DFT results

Crystal	Symmetry	System	Functional	Result	lab value
Ti$_{10}$CdIn	C2/m	-1% uniaxial strain along [100]	optPBE-vdW	mean density of states in a window of roughly ±0.4 eV centred on E$_{F}$ 1.390 states/eV per atom; energy relative to the unstrained structure 0.422 meV/atom; uniaxial stress σ (positive in tension) -0.511 GPa	-
Ga$_{6}$Sb$_{3}$Se$_{2}$S	C2/m	-	vdW-DF-cx	mean density of states in a window of roughly ±0.4 eV centred on E$_{F}$ 0.380 states/eV per atom	-
NbTa2	Fd-3m	-	r2SCAN meta-GGA	mean density of states in a window of roughly ±0.4 eV centred on E$_{F}$ 1.144 states/eV per atom; maximum zone-centre vibrational frequency of the computational cell 267.6 cm^-1	-
CoSnSi	F$\bar{4}$3m	-	r2SCAN meta-GGA	mean density of states in a window of roughly ±0.4 eV centred on E$_{F}$ 0.422 states/eV per atom; maximum zone-centre vibrational frequency of the computational cell 280.4 cm^-1; formation energy referenced to the Fm$\bar{3}$m phases of CoSi$_{2}$ and CoSn$_{2}$ 190.2 meV/atom	-
La4SnSe2S	I4/mmm	-	rev-vdW-DF2	mean density of states in a window of roughly ±0.4 eV centred on E$_{F}$ 0.411 states/eV per atom; formation energy referenced to the I4/mmm phases of La$_{4}$SnSe$_{3}$ and La$_{4}$SnS$_{3}$ 0.792 meV/atom	-
Ta (tantalum)	Im$\bar{3}$m	-	r2SCAN meta-GGA	mean density of states in a window of roughly ±0.4 eV centred on E$_{F}$ 1.285 states/eV per atom; direction-averaged Drude plasma frequency 8.867 eV; direction-averaged ρλ 4.324 10⁻¹⁶ Ω m²	plasma energy 7.2 eV (295 K, Drude fit)
L10 MnPd	P4/mmm	+1% uniaxial strain along [001]	HSE06 hybrid DFT	mean density of states in a window of roughly ±0.4 eV centred on E$_{F}$ 0.240 states/eV per atom; maximum zone-centre vibrational frequency of the computational cell 209.4 cm^-1; max. atomic spin moment m$_{s}$ 4.519 μ_B; energy relative to the unstrained structure 0.540 meV/atom; uniaxial stress σ (positive in tension) 0.940 GPa	unstrained MnPd (CuAuI type, P4/mmm): ordered moment 4.4 μB (for Mn, 298 K, neutron diffraction)
Ba$_{2}$Ga$_{3}$Si	P6/mmm	-	MS-B86bl	mean density of states in a window of roughly ±0.4 eV centred on E$_{F}$ 0.462 states/eV per atom; formation energy referenced to the P$\bar{3}$m1 phases of BaSi$_{2}$ and BaGa$_{2}$ -30.19 meV/atom	-
Ba$_{3}$NbSn$_{2}$O$_{9}$	P$\bar{3}$m1	-	r2SCAN meta-GGA	mean density of states in a window of roughly ±0.4 eV centred on E$_{F}$ 0.282 states/eV per atom	-
ZrGaAl$_{2}$	Fmmm	-	DFT-LDA	mean density of states in a window of roughly ±0.4 eV centred on E$_{F}$ 0.343 states/eV per atom	-
YScSeS	Cm	-	rMS-RPBEl	mean density of states in a window of roughly ±0.4 eV centred on E$_{F}$ 0.303 states/eV per atom	-
HfRuSb	F-43m	-	vdW-DF2	mean density of states in a window of roughly ±0.4 eV centred on E$_{F}$ 1.092 states/eV per atom	-
HfNbSi2O7	C2	-	AM05	mean density of states in a window of roughly ±0.4 eV centred on E$_{F}$ 0.316 states/eV per atom	-
Ag5Sn	R32	-	r2SCAN meta-GGA	mean density of states in a window of roughly ±0.4 eV centred on E$_{F}$ 0.266 states/eV per atom; maximum zone-centre vibrational frequency of the computational cell 155.3 cm^-1	-
TaW4	P-1	-	GGA-PBEsol	mean density of states in a window of roughly ±0.4 eV centred on E$_{F}$ 0.396 states/eV per atom; maximum zone-centre vibrational frequency of the computational cell 227.1 cm^-1	-
Cu3Au3Ga2	Fmmm	-	GGA-PBEsol	mean density of states in a window of roughly ±0.4 eV centred on E$_{F}$ 0.317 states/eV per atom; maximum zone-centre vibrational frequency of the computational cell 203.9 cm^-1	-
Y$_{6}$P$_{3}$TeSe$_{2}$	C2/m	on the lattice of Sc6P3TeSe2	HSE06 hybrid DFT	mean density of states in a window of roughly ±0.4 eV centred on E$_{F}$ 0.254 states/eV per atom	-
ZrTiAu$_{2}$Al$_{2}$	C2/m	-	optB88-vdW	mean density of states in a window of roughly ±0.4 eV centred on E$_{F}$ 0.817 states/eV per atom	-
Ta$_{3}$NbW$_{2}$Mo$_{2}$	I4mm	-	DFT-LDA	mean density of states in a window of roughly ±0.4 eV centred on E$_{F}$ 0.724 states/eV per atom	-
LaNiMnGe$_{2}$	F222	-	GGA-PBEsol	mean density of states in a window of roughly ±0.4 eV centred on E$_{F}$ 0.715 states/eV per atom; degree of spin polarisation around E$_{F}$ 1.47 %; maximum zone-centre vibrational frequency of the computational cell 277.2 cm^-1; max. atomic spin moment m$_{s}$ 3.026 μ_B	-
TiFeCoSi	I$\bar{4}$m2	-	rVV10	mean density of states in a window of roughly ±0.4 eV centred on E$_{F}$ 0.528 states/eV per atom; degree of spin polarisation around E$_{F}$ 72.77 %; max. atomic spin moment m$_{s}$ 0.584 μ_B	-
CrRh	P4/mmm	-	DFT-LDA	mean density of states in a window of roughly ±0.4 eV centred on E$_{F}$ 1.068 states/eV per atom	-
Mo$_{5}$Si	Cmmm	-	vdW-DF3-opt1	mean density of states in a window of roughly ±0.4 eV centred on E$_{F}$ 0.795 states/eV per atom	-
InGeSn$_{4}$Te$_{6}$	C2/m	-	TM	mean density of states in a window of roughly ±0.4 eV centred on E$_{F}$ 0.252 states/eV per atom	-